AgBaCuS3SeSn (P1, No. 1) / SOGGA / E_form -0.75 eV/atom
In3Ru (P42/mnm, No. 136) / r2SCAN / E_form -0.24 eV/atom
ZrVMo (P3m1) / HSE06 / E_form 0.11 eV/atom
Rb2Te5 (C2/m, No. 12) / PBEsol / E_form -0.52 eV/atom
HgS (P42/mnm, No. 136) / r2SCAN (remark: doubtful) / E_form -0.16 eV/atom; vs expt.: HgS (P3121): formation enthalpy = -58.2 kJ/mol (298 K, red form)
O2P2Te (I4/mmm, No. 139) / RPA@r2SCAN / E_form -0.07 eV/atom
Rb4Au2HCl (P2/m) / HSE06 / E_form -0.64 eV/atom
B2 RuTi / HSE06 (remark: doubtful: it includes the strain energy of another functional's geometry) / E_form -1.02 eV/atom; vs expt.: formation enthalpy = -154 kJ/mol (by calorimetry)